{"compound": "defect chalcopyrite CdAl2S4", "space_group": "I-4", "system": "at 4 GPa", "lab value": "CdAl2S4 (I-4): highest zone-centre phonon = 447 cm⁻¹ (at room temperature, by Raman scattering, on a single crystal)", "method": "PBEsol", "remark": "without LO-TO splitting", "highest phonon wavenumber at q = 0 (without LO–TO splitting) [cm^-1]": 481}
{"compound": "hexagonal HfWN2", "space_group": "P-6m2, no. 187", "method": "PBEsol", "remark": "without LO-TO splitting", "highest phonon wavenumber at q = 0 (without LO–TO splitting) [cm^-1]": 617}
{"compound": "Sr2H2ClBr", "space_group": "P4mm", "system": "at 16 GPa", "method": "GLLB-SC", "theoretical VBM–CBM gap [eV]": 5.2}
{"compound": "trigonal CoAg2Al", "space_group": "P3m1, no. 156", "system": "+1.5% uniaxial strain along [11-20]", "method": "PET-OMat-S (machine-learned potential)", "cell volume per atom [A^3/atom]": 15}
{"compound": "monoclinic LaYO3", "space_group": "Cm, no. 8", "method": "MACE-MPA-0 (machine-learned potential)", "formation energy [eV atom⁻¹]": -3.6}
{"compound": "rhombohedral Fe3GaO6", "space_group": "R3, no. 146", "system": "+1% biaxial strain in the (0001) plane", "method": "PBE", "lattice constant a [Å]": 5.097, "lattice parameter c [Å]": 13.70, "D_calc [g/cm3]": 5.385, "⟨dNN⟩ [Å]": 1.947, "smallest first-neighbour distance of iron [Å]": 1.935, "maximum first-shell bond length around iron [Å]": 2.173}
{"compound": "B3 AgCl", "lab value": "AgCl (Fm-3m): Debye temperature = 180 K; AgCl (rock salt, Fm-3m): longitudinal speed of sound = 3.114 km/s (295 K, Hill average of single-crystal elastic constants, ultrasonic pulse), transverse speed of sound = 1.206 km/s (300 K, Hill average of single-crystal constants, ultrasonic pulse)", "method": "SevenNet-0 (machine-learned potential)", "polycrystalline longitudinal sound velocity [km/s]": 3.094, "speed of sound (shear waves, polycrystal) [km/s]": 1.030, "θD from elastic constants [K]": 115.1}
{"compound": "tetragonal PdS", "space_group": "P42/mmc, no. 131", "system": "on the lattice of PtS", "lab value": "PdS (P42/m): band gap = 1.6 eV (approximate, n-type)", "method": "HSE06", "theoretical VBM–CBM gap [eV]": 1.0}
{"compound": "orthorhombic CaFe4Al8", "space_group": "Fmm2, no. 42", "method": "PBE", "lattice constant a [Å]": 5.042, "lattice parameter b [Å]": 12.33, "lattice parameter c [Å]": 12.33}
{"compound": "orthorhombic BaTiS2H2", "space_group": "Pmm2, no. 25", "method": "PBEsol", "electron effective mass [m₀]": 0.48}
{"compound": "orthorhombic Y3NbO7", "space_group": "Cmmm, no. 65", "system": "at 20 GPa", "method": "PBE", "remark": "doubtful", "electron effective mass [m₀]": 0.92}
{"compound": "tetragonal LiCuIn2Se4", "space_group": "I-4, no. 82", "system": "-3.6% biaxial strain in the (001) plane, other dimensions held", "method": "PET-OMAD-S (machine-learned potential)", "elastic strain energy [meV atom⁻¹]": 20.73, "mean in-plane stress (negative in compression) [GPa]": -4.034}
{"compound": "MoGeO4", "space_group": "Cmmm", "method": "LDA", "remark": "without LO-TO splitting", "highest phonon wavenumber at q = 0 (without LO–TO splitting) [cm^-1]": 792}
{"compound": "monoclinic TaNbSe3", "space_group": "P21/m, no. 11", "system": "-1.5% uniaxial strain along [010]", "method": "PET-OMAD-S (machine-learned potential)", "cell volume per atom [A^3/atom]": 19}
{"compound": "hexagonal Al2InGaS6", "space_group": "P-6m2, no. 187", "method": "HSE06", "theoretical direct band gap [eV]": 1.246}
{"compound": "GeSSe", "system": "2D slab, +2.4% uniaxial strain in its plane, at right angles to a shortest lattice vector", "method": "r²SCAN", "remark": "doubtful", "EA [eV]": 5.7}
{"compound": "orthorhombic InGa2Al2P5", "space_group": "Imm2, no. 44", "system": "-3.6% biaxial strain in the (010) plane", "method": "vdW-DF-cx", "electron effective mass [m₀]": 0.37}
{"compound": "rhombohedral Co5SbO8", "space_group": "R-3m, no. 166", "method": "r²SCAN", "highest spin magnetic moment among all atomic sites [μ_B]": 2.680}
{"compound": "orthorhombic SiGe", "space_group": "Pmma, no. 51", "method": "PBEsol", "maximum first-shell bond length around silicon [Å]": 2.407}
{"compound": "beta-Co", "lab value": "bulk modulus = 187 GPa (fcc)", "method": "PBE", "bulk modulus B0 [GPa]": 214}
{"compound": "tetragonal Ca2LaCP", "space_group": "P4mm, no. 99", "method": "PBEsol", "formation energy [eV atom⁻¹]": -0.4}
{"compound": "tetragonal YSiGeNbS8", "space_group": "I-4m2, no. 119", "system": "-2% biaxial strain in the (001) plane", "method": "PBE", "cell volume per atom [A^3/atom]": 22}
{"compound": "monoclinic Si3GeO8", "space_group": "Cm, no. 8", "method": "SevenNet-0 (machine-learned potential)", "cell volume per atom [A^3/atom]": 9}
{"compound": "trigonal Ta3C2Si", "space_group": "P-3m1, no. 164", "method": "LDA", "lattice constant a [Å]": 3.074, "lattice parameter c [Å]": 9.294, "D_calc [g/cm3]": 12.99, "⟨dNN⟩ [Å]": 2.262}